First-principles data

r²SCAN predicts that orthorhombic Al1 Au1 Sr2 (space group #38) has an a-axis length of 4.579 Å, a cell parameter along the b axis of 4.992 Å, a c-axis length of 11.11 Å, a D_calc of 5.219 g cm⁻³ and a ⟨dNN⟩ of 2.921 Å.

HSE06+D3 predicts that C16H24Cl2N2O4 (space group P-1) (-2% biaxial strain in the (001) plane) has an a-axis length of 5.100 Å, a cell parameter along the b axis of 8.557 Å, a c-axis length of 10.45 Å, a D_calc of 1.536 g cm⁻³, a ⟨dNN⟩ of 1.149 Å and a shortest O nearest-neighbour distance of 1.237 Å. Experimentally, C16H24Cl2N2O4 (P-1) has a = 5.124, b = 8.706, c = 10.451 Å (on the paper's own axes).

r²SCAN gives rhombohedral Ga1 Y4 Zn3 (space group #166) (at 1 GPa) an a-axis length of 5.015 Å, a c-axis length of 24.63 Å, a D_calc of 5.773 g cm⁻³, a ⟨dNN⟩ of 3.046 Å, a shortest Y nearest-neighbour distance of 3.020 Å and a maximum distance from Y to its first-shell neighbors of 3.138 Å.

HSE predicts that 2H-BaNiO3 (space group P63/mmc) (+1% biaxial strain in the (11-20) plane) has an a-axis length of 5.678 Å, a c-axis length of 4.826 Å, a D_calc of 6.062 g cm⁻³, a ⟨dNN⟩ of 2.054 Å, a shortest Ni nearest-neighbour distance of 1.863 Å and a maximum distance from Ni to its first-shell neighbors of 1.864 Å. In experiments on unstrained BaNiO3 (hexagonal, P63/mmc), a = 5.631, c = 4.808 Å.

GGA-PBE gives rhombohedral Ni7 Rb4 Sn2 (space group #166) an a-axis length of 6.317 Å and a c-axis length of 27.83 Å.

r²SCAN gives orthorhombic Ru2 Ta1 Ti1 (space group #51) (+1% biaxial strain in the (010) plane) an a-axis length of 4.463 Å, a cell parameter along the b axis of 4.374 Å, a c-axis length of 6.383 Å, a D_calc of 11.49 g cm⁻³, a ⟨dNN⟩ of 2.578 Å and a shortest Ta nearest-neighbour distance of 2.588 Å.

r²SCAN predicts that orthorhombic O4 Pt1 Sn1 (space group #65) (-1.5% biaxial strain in the (100) plane) has an a-axis length of 6.575 Å, a cell parameter along the b axis of 6.500 Å, a c-axis length of 3.150 Å, a D_calc of 9.320 g cm⁻³, a ⟨dNN⟩ of 1.999 Å and a shortest Pt nearest-neighbour distance of 1.992 Å.

HSE predicts that monoclinic Mg1 Mn1 Mo2 O8 (space group #3) has an a-axis length of 4.750 Å, a cell parameter along the b axis of 5.739 Å, a c-axis length of 4.912 Å, a D_calc of 4.950 g cm⁻³, a ⟨dNN⟩ of 1.852 Å and a lattice angle β of the conventional cell of 90.38 °.

r2SCAN+D3(BJ) predicts that monoclinic C1 O2 (space group #15) (remark: doubtful) has an a-axis length of 6.101 Å and a c-axis length of 5.028 Å.

GGA-PBEsol predicts that monoclinic Cr1 Pd2 Te4 (space group #12) (spins parallel) has an a-axis length of 12.90 Å, a cell parameter along the b axis of 4.032 Å, a c-axis length of 6.980 Å, a D_calc of 8.265 g cm⁻³ and a ⟨dNN⟩ of 2.677 Å.

HSE gives monoclinic In2 O7 Ti2 (space group #12) (-1% biaxial strain in the (001) plane) an a-axis length of 6.406 Å, a cell parameter along the b axis of 8.990 Å, a c-axis length of 5.253 Å, a D_calc of 4.879 g cm⁻³, a ⟨dNN⟩ of 1.874 Å and a shortest Ti nearest-neighbour distance of 1.785 Å.

r²SCAN gives tetragonal ordered K₀.₅Rb₀.₅CuC₂ (space group #123) an a-axis length of 4.395 Å, a c-axis length of 19.66 Å, a D_calc of 2.622 g cm⁻³ and a ⟨dNN⟩ of 1.874 Å.

r²SCAN gives monoclinic ordered LaZn₀.₂₅Cd₀.₅Hg₀.₂₅Si (space group #5) an a-axis length of 6.203 Å, a cell parameter along the b axis of 15.26 Å, a c-axis length of 6.199 Å, a D_calc of 6.559 g cm⁻³, a ⟨dNN⟩ of 2.759 Å and a lattice angle β of the conventional cell of 91.12 °.

GGA-PBEsol gives tetragonal Al1 Fe5 Ga2 (space group #139) (no spin) an a-axis length of 3.945 Å, a c-axis length of 11.41 Å, a D_calc of 8.338 g cm⁻³ and a ⟨dNN⟩ of 2.420 Å.

GGA-PBEsol gives tetragonal Cu1 Nd2 O4 (space group #139) an a-axis length of 3.895 Å, a c-axis length of 11.75 Å, a D_calc of 7.751 g cm⁻³, a ⟨dNN⟩ of 2.148 Å, a shortest O nearest-neighbour distance of 1.948 Å and a maximum distance from O to its first-shell neighbors of 2.298 Å. In the lab, Cu1 Nd2 O4 (I4/mmm) shows a = 3.941, c = 12.163 Å (Cu1 Nd2 O4 type (T')) and a density of 7.3 g/cm³ (tetragonal).

r²SCAN gives TiTcPtAl (space group F-43m) an a-axis length of 6.131 Å, a D_calc of 10.60 g cm⁻³ and a ⟨dNN⟩ of 2.655 Å.